DFT results

rock-salt SnS (space group Fm-3m) was studied in r2SCAN, where its volume equals 24 Å³/atom. When it is measured, the volume is 24.39 Å³/atom (diffraction).
Within PBE, MnCdV2O7 (space group C2) is found to have a formation energy of -2.0 eV/atom.
A two-dimensional structure of HfSn3S6Se2 was studied in SCAN (remark: doubtful: it includes the strain energy of another functional's geometry), where its formation energy equals -0.7 eV/atom.
Within PBE, scheelite-type LuVO4 (space group I41/a) is found to have a formation energy of -3.0 eV/atom.